First-principles data

At the DFT-r2SCAN level, La2AgNiSb2 (P-6m2) shows an electronic density of states near the Fermi level (within about 0.2 eV) of 0.846 states/eV per atom, a polarization-averaged intraband plasma energy of 2.240 eV, an unscreened plasma energy in the basal plane of 2.496 eV, a Drude plasma energy ħω_p along the c axis of 1.609 eV, a direction-averaged ρλ of 22.77 10⁻¹⁶ Ω m² and a basal-plane ρλ of 19.04 10⁻¹⁶ Ω m².

At the DFT-r2SCAN level, SrPdSb (P-6m2) (uniaxial strain ∥ [1-100]: +3%, transverse dimensions constant) shows an electronic density of states near the Fermi level (within about 0.2 eV) of 0.517 states/eV per atom, a mean carrier speed at the Fermi energy of 5.959 10⁵ m/s and a uniaxial stress (tension positive) of 3.555 GPa.

At the WC level, WRu3Si2 (P4/mmm) shows an electronic density of states near the Fermi level (within about 0.2 eV) of 0.378 states/eV per atom.

At the DFT-PBEsol level, Mo2Rh (Fd-3m) shows an electronic density of states near the Fermi level (within about 0.2 eV) of 0.675 states/eV per atom.

According to DFT-PBEsol, Ca2InGaN2 (P4mm) (at 6 GPa) has an electronic density of states near the Fermi level (within about 0.2 eV) of 0.136 states/eV per atom.

At the DFT-r2SCAN level, LaHfPd2Ga2 (P-3m1) shows an electronic density of states near the Fermi level (within about 0.2 eV) of 0.734 states/eV per atom, a polarization-averaged intraband plasma energy of 3.827 eV, an unscreened plasma energy in the basal plane of 4.229 eV, a Drude plasma energy ħω_p along the c axis of 2.858 eV, a direction-averaged ρλ of 15.07 10⁻¹⁶ Ω m² and a basal-plane ρλ of 14.10 10⁻¹⁶ Ω m².

According to MS-PBEl, Nb3In (Cmmm) has an electronic density of states near the Fermi level (within about 0.2 eV) of 0.958 states/eV per atom and a mean carrier speed at the Fermi energy of 4.338 10⁵ m/s.

At the DFT-r2SCAN level, TiNbMo3 (R3m) shows an electronic density of states near the Fermi level (within about 0.2 eV) of 0.655 states/eV per atom, a polarization-averaged intraband plasma energy of 5.432 eV, an unscreened plasma energy in the basal plane of 5.495 eV, a Drude plasma energy ħω_p along the c axis of 5.304 eV, a direction-averaged ρλ of 9.130 10⁻¹⁶ Ω m² and a basal-plane ρλ of 8.443 10⁻¹⁶ Ω m².

At the r2SCAN+rVV10 level, Sc2N (R-3m) shows an electronic density of states near the Fermi level (within about 0.2 eV) of 0.751 states/eV per atom.

At the DFT-r2SCAN level, FeSi2 (P4/mmm) (ε_[001] = -1%, uniaxial) shows an electronic density of states near the Fermi level (within about 0.2 eV) of 0.379 states/eV per atom, a mean carrier speed at the Fermi energy of 2.594 10⁵ m/s, a total energy per atom referenced to zero strain of 1.744 meV atom⁻¹ and a uniaxial stress (tension positive) of -4.619 GPa.

At the DFT-PBEsol level, CuPd2In3 (P-3m1) shows an electronic density of states near the Fermi level (within about 0.2 eV) of 0.253 states/eV per atom.

At the DFT-HSE06 level, YIrCoSi2 (I-4m2) (in the unit cell of CaIrCoSi2) shows an electronic density of states near the Fermi level (within about 0.2 eV) of 0.232 states/eV per atom.

According to DFT-PBEsol, VCo (Pm-3m) has an electronic density of states near the Fermi level (within about 0.2 eV) of 1.128 states/eV per atom, a mean carrier speed at the Fermi energy of 2.554 10⁵ m/s, a spin polarization near the Fermi level of 64.82 % and a highest spin magnetic moment among all atomic sites of 1.256 μ_B.

At the MS-PBEl level, MnIr8 (I4/mmm) shows an electronic density of states near the Fermi level (within about 0.2 eV) of 0.862 states/eV per atom, a spin polarization near the Fermi level of -0.63 % and a highest spin magnetic moment among all atomic sites of 2.996 μ_B.

According to DFT-r2SCAN, MgCdZn (Imma) has an electronic density of states near the Fermi level (within about 0.2 eV) of 0.254 states/eV per atom, a polarization-averaged intraband plasma energy of 6.406 eV and a direction-averaged ρλ of 14.39 10⁻¹⁶ Ω m².

At the vdW-DF2 level, ZrIr2In (P4/mmm) shows an electronic density of states near the Fermi level (within about 0.2 eV) of 0.405 states/eV per atom.

At the DFT-HSE06 level, Nb2WSi6 (C222) (on the lattice of V2WSi6) shows an electronic density of states near the Fermi level (within about 0.2 eV) of 0.218 states/eV per atom.

According to DFT-r2SCAN, TiTe (Pnma) has an electronic density of states near the Fermi level (within about 0.2 eV) of 0.663 states/eV per atom.

At the DFT (LDA) level, cubic TaC shows an electronic density of states near the Fermi level (within about 0.2 eV) of 0.318 states/eV per atom, a mean carrier speed at the Fermi energy of 9.382 10⁵ m/s, a polarization-averaged intraband plasma energy of 8.162 eV and a direction-averaged ρλ of 7.031 10⁻¹⁶ Ω m². Experimentally, it has a plasma energy of 7.9 eV (fit to optical phase data).

At the DFT-r2SCAN level, PtGe (P4/nmm) shows an electronic density of states near the Fermi level (within about 0.2 eV) of 0.147 states/eV per atom, a polarization-averaged intraband plasma energy of 4.678 eV, an unscreened plasma energy in the basal plane of 4.674 eV, a Drude plasma energy ħω_p along the c axis of 4.685 eV, a direction-averaged ρλ of 23.35 10⁻¹⁶ Ω m² and a basal-plane ρλ of 23.86 10⁻¹⁶ Ω m².

At the DFT-r2SCAN level, CoSi (Pnma) (under biaxial strain of +1.2% in the (001) plane) shows an electronic density of states near the Fermi level (within about 0.2 eV) of 0.557 states/eV per atom, a total energy per atom referenced to zero strain of 3.799 meV atom⁻¹ and an average in-plane stress (σxx + σyy)/2 (tensile > 0) of 4.256 GPa.

According to DFT-r2SCAN, Ti3Al5 (Cmmm) has an electronic density of states near the Fermi level (within about 0.2 eV) of 0.634 states/eV per atom.

At the DFT-HSE06 level, RuO2 (P42/mnm) shows an electronic density of states near the Fermi level (within about 0.2 eV) of 0.193 states/eV per atom.

At the r2SCAN+SOC level, Ba3Ca (Fm-3m) shows an electronic density of states near the Fermi level (within about 0.2 eV) of 1.658 states/eV per atom and a mean carrier speed at the Fermi energy of 2.283 10⁵ m/s.